K2FeGe3Se8 in P21 was studied in HSE06+D3 (remark: D3 may have made this false), where its magnetization M equals 0.00 Bohr magnetons per atom.
Within rVV10, IrSi3 (iridium trisilicide) in #186 is found to have a magnetization M of 0.00 Bohr magnetons per atom.
Within r²SCAN, monoclinic tungsten dioxide in #14 is found to have a magnetization M of 0.00 Bohr magnetons per atom.
Within r2SCAN+D4, Fe2As (diiron arsenide) in #129 (remark: in its own antiferromagnetic order) is found to have a magnetization M of 0.00 Bohr magnetons per atom.
Within HSE06+D3, Ba3NiTa2O9 (barium nickel tantalate) in #164 (remark: in its own antiferromagnetic order) is found to have a magnetization M of 0.00 Bohr magnetons per atom.
Within RPBE, SrFe2As2 in I4/mmm (remark: in its own antiferromagnetic order) is found to have a magnetization M of 0.00 Bohr magnetons per atom.
C15 GdFe2 in #227 was studied in optB88-vdW, where its magnetization M equals 1.28 Bohr magnetons per atom. In experiments on it, the saturation moment per atom is 1.18 μB (C15 Laves phase).
Within PBE+D3, bcc tantalum is found to have a magnetization M of 0.00 Bohr magnetons per atom.
Within r2SCAN+D3, skutterudite EuOs4Sb12 is found to have a magnetization M of 0.34 Bohr magnetons per atom. As measured, it has a saturation moment per atom of 0.353 μB (filled skutterudite, single crystal, printed per Eu).
Within HSE, chalcocyanite (copper sulfate) (remark: in its own antiferromagnetic order) is found to have a magnetization M of 0.00 Bohr magnetons per atom.
Within AM05, cubic elpasolite Cs2KMnF6 is found to have a magnetization M of 0.40 Bohr magnetons per atom.
hauerite (manganese disulfide) in #205 was studied in r2SCAN+D3 (remark: D3 may have made this false; in its own antiferromagnetic order), where its magnetization M equals 0.00 Bohr magnetons per atom.
Within r2SCAN0, cubic titanium hydride is found to have a magnetization M of 0.10 Bohr magnetons per atom.
Within rVV10, LiCa3OsO6 in #167 (remark: in its own antiferromagnetic order) is found to have a magnetization M of 0.00 Bohr magnetons per atom.
Within r2SCAN+U, ordered scheelite-type bismuth iron molybdate (remark: in its own antiferromagnetic order) is found to have a magnetization M of 0.00 Bohr magnetons per atom.
Within vdW-DF-cx, C15 ScNi2 is found to have a magnetization M of 0.00 Bohr magnetons per atom.
Within revPBE+D3, KEuSiS4 in #4 is found to have a magnetization M of 0.86 Bohr magnetons per atom.
Within r²SCAN, C15 SmRh2 (remark: 4f moments left out) is found to have a magnetization M of 0.00 Bohr magnetons per atom. Measurements on it find a saturation moment per atom of 0.177 μB (cubic Laves).
Within r2SCAN+D4, CeRhAs in #62 (remark: in its own antiferromagnetic order) is found to have a magnetization M of 0.00 Bohr magnetons per atom.
Within BEEF-vdW, Fe2VSn in Fm-3m (remark: in its own antiferromagnetic order) is found to have a magnetization M of 0.00 Bohr magnetons per atom.
manganosite (manganese(II) oxide) was studied in vdW-DF2 (remark: in its own antiferromagnetic order), where its magnetization M equals 0.00 Bohr magnetons per atom.
delafossite cuprous ferrite was studied in revTPSS (remark: in its own antiferromagnetic order), where its magnetization M equals 0.00 Bohr magnetons per atom. When it is measured, the saturation moment per atom is 1.25 μB (delafossite, rhombohedral, powder, in a saturating field, 8 K, pulsed-field magnetization).
A15 Nb3Sn in Pm-3n was studied in GGA-PBE, where its magnetization M equals 0.00 Bohr magnetons per atom.
berthierite (FeSb2S4) was studied in r2SCANh (remark: in its own antiferromagnetic order), where its magnetization M equals 0.00 Bohr magnetons per atom.